Computed values

[rVV10] tetragonal Pb₃MgO₄ in P4/mmm, no. 123: lowest Γ-point phonon frequency excluding acoustic modes (imaginary reported as negative) = -275.5 cm^-1
[PET-OMat-S (machine-learned potential)] monoclinic RuNiGeSi in P2₁/m, no. 11, (010) in-plane biaxial strain of +4.5%: strain-induced change in total energy = 45.83 meV atom⁻¹, mean in-plane stress σ∥ (positive = tensile) = 11.76 GPa
[GGA-PBE] GaBAs2 in R3m, +3% biaxial strain in the (0001) plane, other dimensions held (remark: doubtful: the gap is so narrow that the bands may be crossed or inverted): calculated minimum vertical band gap = 0.063 eV
[GGA-PBE] orthorhombic Hf₄CN₂ in Cmme, no. 67, at 10 gigapascals: N(E) within ~0.4 eV of EF = 0.466 states/eV per atom
[DFT-LDA] trigonal In₈Te₃Se₃S₂ in P3m1, no. 156 (remark: doubtful: it includes the strain energy of another functional's geometry): E_f = -0.4 eV per atom
[GGA-PBE] monoclinic ZrRuGe₂Si₂ in C2, no. 5: volume per atom = 16 Å^3/atom
[EAM (force field)] FeCoNi in Imm2: bulk modulus = 155 GPa; vs experimental value: FeCoNi (alloy, Fm-3m): bulk modulus = 177 GPa (from single-crystal sound velocities)
[r²SCAN] SnSb2Te4, sheet: valence band maximum below the vacuum level = 5.0 eV